DFT results

PBEsol run on magnesium cadmium mercury sulfide MgCdHgS₃ (space group Imm2, #44) finished: V/N = 24 Å3/atom
HSE06 run on Ta₅Mo₃ intermetallic (space group P4/mmm, #123) finished: frequency of the lowest Γ-point optical mode (negative values denote imaginary frequencies) = -27.11 cm^-1
HSE06 run on beryllium cadmium zinc sulfide Be₂CdZn₂S₅ (space group R3m, #160) finished: calculated band-gap energy = 3.2 eV
PBEsol run on MgIn₂GeN₄ (space group I4̄2m, #121) finished: V/N = 14 Å3/atom
PBEsol run on Mg3Y6Al2In (space group Immm), +4.5% shear strain between [010] and [001] finished: electronic density of states near the Fermi level (within about 0.4 eV) = 0.636 states/eV per atom, strain energy Es = 9.517 meV/atom, shearing stress = 2.731 GPa
PBEsol run on Ti₃Zn₂Cd intermetallic (space group Cmmm, #65), in the Ti₃Zn₂Ga lattice finished: frequency of the lowest Γ-point optical mode (negative values denote imaginary frequencies) = 121.1 cm^-1
r2SCAN run on LuHfTaO6 (space group P42nm) finished: reciprocal of the direction-averaged inverse hole effective mass = 3.060 m₀
PET-MAD-S 1.6 (machine-learned potential) run on LiBeAs (space group P63mc) finished: V/N = 13 Å3/atom; vs measured: LiBeAs (P4/nmm): volume = 14.57 Å³/atom (diffraction)
CHGNet 0.3.0+D3(BJ) (machine-learned potential) run on cubic CaSiO3 perovskite (space group Pm-3m) (remark: without LO-TO splitting) finished: highest-frequency Γ mode without LO–TO splitting = 681 cm^-1
PBEsol run on GaAl₂As₂Sb (space group I4̄m2, #119) finished: cell parameter a = 4.132 Å, cell length c = 17.51 Å, mass per unit volume = 4.392 g/cm3, ⟨dNN⟩ = 2.507 Å
HSE06 run on LiPtIn₂ intermetallic (space group Fm3̄m, #225) finished: frequency of the lowest Γ-point optical mode (negative values denote imaginary frequencies) = 111.6 cm^-1
MACE-MPA-0 (machine-learned potential) run on indium copper gallium oxide In₂CuGa₃O₆ (space group C2/m, #12) finished: ΔHf = -1.5 eV atom⁻¹
PET-MAD-S 1.6 (machine-learned potential) run on Ga₂S₂Te (space group I4₁md, #109) finished: V/N = 26 Å3/atom
r2SCAN run on nickel tin oxide NiSnO₃ (space group R3̄, #148), uniaxial [112̄0] strain of -1.5% finished: highest spin moment of any atom = 1.689 Bohr magnetons, strain energy Es = 1.763 meV/atom, uniaxial stress (+ tensile, − compressive) = -3.358 GPa
r2SCAN run on Mg₃Rh₂PtIn₃ intermetallic (space group P6̄2m, #189) finished: 300 K lattice-scattering resistivity in the basal plane = 16.54 uOhm cm, c-axis resistivity due to electron-phonon scattering at 300 K = 30.07 uOhm cm, electron-phonon coupling parameter = 0.350, electron mean free path λ (300 K) = 8.879 nm
PBEsol run on TaZr₂Mn intermetallic (space group Immm, #71) finished: electronic density of states near the Fermi level (within about 0.2 eV) = 0.993 states/eV per atom, average Fermi velocity = 3.574 10⁵ m/s, VRH shear modulus G = 51.36 GPa, VRH Young's modulus = 138.0 GPa, polycrystalline Poisson's ratio ν (Hill average) = 0.343, longitudinal acoustic velocity (polycrystalline average) = 4.656 km s⁻¹
HSE06 run on Heusler HfCu₂Al finished: V/N = 15 Å3/atom
AM05 run on VIr₃Al₂ intermetallic (space group P4/mmm, #123) finished: V/N = 13 Å3/atom
PBEsol run on LaZn4In (space group Cmmm) finished: longitudinal acoustic velocity (polycrystalline average) = 4.215 km s⁻¹, polycrystalline transverse sound velocity = 2.362 km s⁻¹, Debye temperature from elastic constants = 293.9 K
r2SCAN run on MgRuCuSn (space group F-43m) finished: mass per unit volume = 8.188 g/cm3, ⟨dNN⟩ = 2.726 Å, cell parameter a = 6.296 Å, mean distance between the ruthenium site and the 8 closest atoms = 2.726 Å
r2SCAN run on magnesium vanadium aluminum carbide MgV₄AlC₂ (space group P6̄m2, #187) finished: calculated band-gap energy = 0.0 eV
MS-PBEl run on V6PtCd (space group Pm-3) finished: ΔHf = -0.1 eV atom⁻¹
HSE06 run on ordered GeS₀.₂Se₀.₄Te₀.₄ (space group R3m, #160) finished: calculated min. direct gap = 0.599 eV
HISS+SOC run on Ir₂Pt intermetallic (space group Immm, #71), in the Ir₂Ni lattice finished: calculated band-gap energy = 0.0 eV